DFT results

crystal	symmetry	theory	result	measured
GdScAl6	Fm-3m	r²SCAN	shear modulus 70.8 GPa; Young's modulus 166 GPa	-
ScOF	I-4m2	HSE	volume 14.0 Å³/atom	ScOF (P21/c): volume 11.46 Å³/atom (diffraction)